PBE gives a Hf_Co (q = 0) center (6-fold site) in Hf₄Co₇Ge₆ [No. 229] (pure-element reservoirs, 34-atom supercell) (remark: doubtful: it includes the strain energy of another functional's geometry) a defect formation enthalpy ΔHf of 1.77 eV.

PBE predicts that a v_Sn (q = 0) center (site 1 of 3) in ordered Sn₀.₃₇₅Si₀.₁₂₅Ge₀.₅ [No. 156] (pure-element reservoirs, 32-atom supercell) has a defect formation enthalpy ΔHf of 1.59 eV.

HSE06 gives In3Al3PAs5 [P3m1] a computed width of the largest electronic gap close to EF of 1.286 eV and a computed E_LUMO − E_HOMO of 1.286 eV.

PBE gives the (111) surface of Ta [Im-3m] (10.4 Å film) (remark: doubtful: it includes the strain energy of another functional's geometry) a surface energy per unit area of 2.72 J/m^2. When Ta (Im-3m) is measured, the mean surface energy is 2.5 J/m² (solid-vapor, at the melting point).

PBEsol predicts that a zinc-blende CdSe(110) slab (4.3 Å thick film) has an IP of 5.71 eV. Measurements on CdSe (phase not stated) find an ionisation energy of 6.62 eV (single crystal, (110) face, 1x1 surface).

PBE predicts that a v_S (q = 0) center in a sheet of TiSSe (36-site supercell) (remark: doubtful) has a D(E) averaged from about 0.4 eV below to about 0.4 eV above EF of 0.315 states/eV per atom, a spin polarization near EF of 9.24 % and a net spin magnetic moment per cell of 0.823 μB.

TPSS predicts that Fe2PtNi9 [P4/mmm] (remark: doubtful: it includes the strain energy of another functional's geometry) has a formation enthalpy of -0.07 eV per atom.

PBEsol gives a neutral B interstitial in Pd [I4/mmm] (under +1% of biaxial strain in the (001) plane, 27-atom cell, from the pure elements) a defect formation enthalpy ΔHf of -1.08 eV.

SCAN predicts that vanadium substituting for molybdenum in MoN₂ [No. 194] (1 out of 8) (remark: doubtful: it includes the strain energy of another functional's geometry) has a substitution energy of -0.51 eV.

LDA predicts that a Cl_O center (site 4 of 4) in MgZn₅O₆ [No. 146] (dopant: Cl, 16.7%) has a computed width of the largest electronic gap close to EF of 1.284 eV and a computed E_LUMO − E_HOMO of 0.000 eV.

r²SCAN gives the (010) surface of M'-LuTaO4 [P2/c] (5.4 Å film) an electron affinity of 2.91 eV.

rev-vdW-DF2 gives P substituting for Se (next to 3 Mo) in SnMoSe4 [P-6m2] (1 in 16) an a-axis lattice constant of 3.543 Å, a lattice parameter c of 12.36 Å, a ⟨dNN⟩ (dopant site, 3-fold coordination) of 2.465 Å and a relative variation of the volume per atom of -2.203 %.

MACE-MPA-0 (machine-learned potential) predicts that a v_Nb (q = 0) center (site 6 of 8) in Nb₄CP₃ [No. 156] (pure-element reservoirs, 48-atom supercell) has a defect formation enthalpy ΔHf of 1.78 eV.

r²SCAN gives ordered Si₀.₅Ge₀.₅ [No. 166] (remark: doubtful: it includes the strain energy of another functional's geometry) a formation enthalpy of 0.02 eV per atom.

PBEsol gives a Ge_Si center (next to 3 Si and 1 Sn) in ordered Sn₀.₂₅Si₀.₇₅ [No. 160] (1 out of 21) a computed E_LUMO − E_HOMO of 0.078 eV.

r²SCAN predicts that a Fe_Ge center in rutile GeO₂ [No. 136] (dopant: Fe, 25%) has a net spin magnetic moment per cell of 2 μB and a largest local magnetic moment (spin contribution) of 1.718 μB.

SevenNet-0 (machine-learned potential) gives MoCoSi [No. 216] a Hill shear modulus of 24.66 GPa, a VRH-averaged elastic modulus E of 70.79 GPa, a single-crystal elastic constant C11 of 243.2 GPa, a single-crystal elastic constant C12 of 153.6 GPa, a single-crystal elastic constant C44 of 16.14 GPa and a Voigt-Reuss-Hill Poisson ratio ν_VRH of 0.436.

MACE-MPA-0 (machine-learned potential) predicts that α-MoB₂ has a volume of 8.8 Å³ per atom. As measured, it has a volume of 8.14 Å³/atom (diffraction).

MACE-MPA-0 (machine-learned potential) gives a neutral N vacancy (site 6 of 6) in Ga2AlN3 [Cm] (36-atom cell, from the pure elements) a defect formation enthalpy ΔHf of 4.46 eV.

r²SCAN predicts that the (11-20) surface of RuRh [R-3m] (5.4 Å film) has an E_vac − EF of 4.70 eV.

PBE predicts that a v_O (q = 0) center (site 3 of 5) in TaNbO₅ [No. 6] (28-site supercell) has a computed width of the largest electronic gap close to EF of 1.521 eV and a computed E_LUMO − E_HOMO of 0.321 eV.

PBE gives GeC3Si16 [P1] a volume of 17.0 Å³ per atom.

r2SCAN+D3(BJ) gives a Ga₃As₂Sb(100) slab [No. 119] (4.1 Å thick film) an IP of 5.02 eV.

PBEsol predicts that a BaFe₂Se₃(001) slab [No. 62] (8.9 Å thick film) (remark: not the ground state) has a magnetic moment per atom of 0.58 μB per atom.